First-principles data

Tl2MgZnH6 in Fm-3m, +2.4% biaxial strain in the (110) plane | GW (G₀W₀@PBE) | calculated smallest valence-to-conduction band gap at the same k-point: 1.694 eV
TaNb3N4 (tantalum niobium nitride) in Pmm2 | PBEsol | calculated smallest valence-to-conduction band gap at the same k-point: 0.622 eV
Pb2ZrSnO6 (lead zirconium tin oxide) in Cm, +1.2% biaxial strain in the (001) plane | PBEsol | calculated smallest valence-to-conduction band gap at the same k-point: 2.489 eV
GeO2 in Pna2_1 | HSE06@PBE | calculated smallest valence-to-conduction band gap at the same k-point: 5.404 eV; vs lab value: GeO2 (rutile, P42/mnm): band gap 4.68 eV (10 K, optical absorption)